{"formula": "HgZn2CdSSe3", "sg": "Cm, no. 8", "case": "under biaxial strain of +1.5% in the (001) plane", "xc": "Stillinger-Weber (force field)", "remark": "without LO-TO splitting", "highest-frequency Γ mode without LO–TO splitting [1/cm]": 412}
{"formula": "AgPbSeI", "sg": "R3m, no. 160", "xc": "GGA-PBEsol", "remark": "without LO-TO splitting", "highest-frequency Γ mode without LO–TO splitting [1/cm]": 133}
{"formula": "Ca4Bi6O13", "sg": "Amm2, no. 38", "case": "15 GPa", "xc": "MACE-MPA-0+D3(BJ) (machine-learned potential)", "remark": "without LO-TO splitting", "highest-frequency Γ mode without LO–TO splitting [1/cm]": 762}
{"formula": "Ca2DyO3", "sg": "P-3m1, no. 164", "xc": "MACE-MPA-0 (machine-learned potential)", "remark": "without LO-TO splitting", "highest-frequency Γ mode without LO–TO splitting [1/cm]": 362}
{"formula": "Al2S2ClBr", "sg": "Cm", "xc": "BLYP+D3", "remark": "without LO-TO splitting", "highest-frequency Γ mode without LO–TO splitting [1/cm]": 535}
{"formula": "GaBrI2", "sg": "Cm, no. 8", "case": "keeping the AlBrI2 lattice", "xc": "rVV10", "remark": "without LO-TO splitting", "highest-frequency Γ mode without LO–TO splitting [1/cm]": 273}
{"formula": "Al3As2Sb", "sg": "I-4m2, no. 119", "case": "4 GPa", "xc": "GGA-PBEsol", "remark": "without LO-TO splitting", "highest-frequency Γ mode without LO–TO splitting [1/cm]": 385}
{"formula": "Zn6SeTe5", "sg": "P-4m2", "xc": "r²SCAN", "remark": "without LO-TO splitting", "highest-frequency Γ mode without LO–TO splitting [1/cm]": 210}
{"formula": "cubic GaAs", "case": "uniaxial strain ∥ [111]: +1.2%", "xc": "r²SCAN", "remark": "without LO-TO splitting", "highest-frequency Γ mode without LO–TO splitting [1/cm]": 265, "measured": "unstrained GaAs (F-43m): highest zone-centre phonon 269.1 cm⁻¹ (polycrystal, 295 K, micro-Raman)"}
{"formula": "Al4AsSb3", "sg": "P-4m2, no. 115", "xc": "PET-MAD-S 1.6 (machine-learned potential)", "remark": "without LO-TO splitting", "highest-frequency Γ mode without LO–TO splitting [1/cm]": 350}
{"formula": "BaMgCd", "sg": "P-6m2, no. 187", "xc": "BLYP", "remark": "doubtful: it relaxed to a cell whose proportions differ from the given one's by over 8%; without LO-TO splitting", "highest-frequency Γ mode without LO–TO splitting [1/cm]": 166}
{"formula": "Ta4NiCo", "sg": "I422, no. 97", "case": "uniaxial strain ∥ [001]: +1%", "xc": "GGA-PBEsol", "remark": "without LO-TO splitting", "highest-frequency Γ mode without LO–TO splitting [1/cm]": 328}